GeNiTi (010) surface (space group Pnma), 5.6 Å thick by DFT (r2SCAN) -> mean distance to the nearest neighbour 2.395 Å, distance between the film's outermost nuclei 4.231 Å, shortest distance between two atoms 2.314 Å
S2Sb2Te (space group R3m), atomically thin sheet, 3-layer stack by r2SCAN+D3(BJ) -> theoretical band gap 0.00 eV
K2BF6 (space group Cm), (010) surface, 7.8 Å film by PET-MAD-S 1.6 (machine-learned potential) -> surface energy 0.22 J/m2
SSeW (space group Pm) by rev-vdW-DF2 -> theoretical band gap 0.94 eV [observed: SSeW (P3m1): optical gap 1.89 eV (film, 1 layer, 4 K, reflectance contrast and photoluminescence)]
C8Si5Zr3 (space group P3m1), Ge incorporated on the C sublattice (site 5 of 8), on 1 of 24 sublattice sites by DFT (r2SCAN) -> lattice constant a 3.280 Å, lattice constant c 22.09 Å, mean distance from the doped site to its 3 nearest neighbours 2.375 Å, change in volume per atom 2.608 %
CrS3Th (100) surface (space group Pnma), 3.5 Å thick by DFT (PBEsol) (remark: not the ground state) -> largest spin moment on one atom 3.321 μB
BrInS2Sn (space group P2_1/m) by hybrid DFT (HSE06) -> theoretical band gap 1.98 eV
AgPdZn2 (110) surface (space group Fm-3m), 10.8 Å thick by DFT (PBEsol) -> density of states within about 0.2 eV of the Fermi level 0.345 states/eV per atom
Cl3InK (space group R3), Br incorporated on the Cl sublattice (site 2 of 2), x_Br = 16.7% by hybrid DFT (HSE06) -> theoretical widest gap near the Fermi level 3.057 eV, theoretical gap between filled and empty levels 3.057 eV
CuSc3Si2Zn3 (10-10) surface (space group P-62m), 22.1 Å thick by DFT (PBEsol) -> surface energy 1.82 J/m2
Ca4Ag3Bi (space group R-3m) by HISS -> elastic constant C33 42.13 GPa, elastic constant C44 18.29 GPa, Poisson's ratio (Hill average) 0.289, longitudinal speed of sound in a polycrystal 3.254 km/s, transverse speed of sound in a polycrystal 1.773 km/s, elastic Debye temperature 194.4 K
AlCsTe2 (101) surface (space group I4/mcm), 13.9 Å thick by DFT-LDA -> ionization potential 4.71 eV
CaMnSb2 (100) surface (space group P4/nmm), 4.3 Å thick by DFT (r2SCAN) (remark: not the ground state) -> magnetic moment 1.01 μB/atom
Pd (space group Fm-3m), substitutional Si atom, on 1 of 27 sublattice sites by DFT (PBEsol) -> density of states within about 0.4 eV of the Fermi level 1.461 states/eV per atom
GaPtZr4 (space group P4/mcc) by DFT-LDA (remark: doubtful: it includes the strain energy of another functional's geometry) -> formation energy -0.62 eV/atom
PdPt5Zn4 (101) surface (space group P4/mmm), 11.1 Å thick by DFT (PBEsol) -> work function 4.72 eV